MACE-MPA-0 (machine-learned potential) predicts that NbTiCN (space group P3m1) has a shear modulus (VRH average) of 130.5 GPa, an aggregate Young's modulus Y (VRH) of 340.6 GPa, an elastic stiffness c11 of 496.8 GPa, an elastic stiffness c12 of 190.4 GPa, an elastic stiffness c13 of 187.1 GPa and an elastic stiffness c33 of 495.1 GPa. As measured, NbTiCN (alloy, Fm-3m) has a Young's modulus of 460 GPa (sound velocity). r²SCAN+SOC gives alpha-Sn (space group Fd3̄m) (+1.5% biaxial strain in the (001) plane) an electronic DOS in a window of about ±0.2 eV centered on the Fermi energy of 0.047 states/eV per atom. PBE gives GeSi9 (space group Cm) a cell volume per atom of 20.8 Å^3/atom. WC gives YGaN₂ (yttrium gallium nitride) (space group R3̄m) a directionally averaged hole effective mass (harmonic mean) of 0.678 m0. LDA gives Co7Si4 (space group P-6m2) (spins alternating (11-20) planes) (remark: doubtful: the average over energy may be far from the value at the Fermi level itself, and can even change the other way) an electronic DOS in a window of about ±0.4 eV centered on the Fermi energy of 1.103 states/eV per atom. HSE06 predicts that Ga2Al2PSb3 (space group P-4m2) has a calculated direct band gap of 1.384 eV. PET-OMAD-S (machine-learned potential) predicts that SrPbTi2O6 (space group I-42m) (+0.5% biaxial strain in the (001) plane) has a strain-induced change in total energy of 0.433 meV per atom and a mean in-plane stress σ∥ (positive = tensile) of 1.299 GPa. AM05 predicts that the Fe-Co compound Fe₅Co₃ (space group Im3̄m) has an electronic DOS in a window of about ±0.2 eV centered on the Fermi energy of 0.445 states/eV per atom, a spin polarization near the Fermi level of -26.20 % and a maximum site-projected spin moment of 2.690 μB.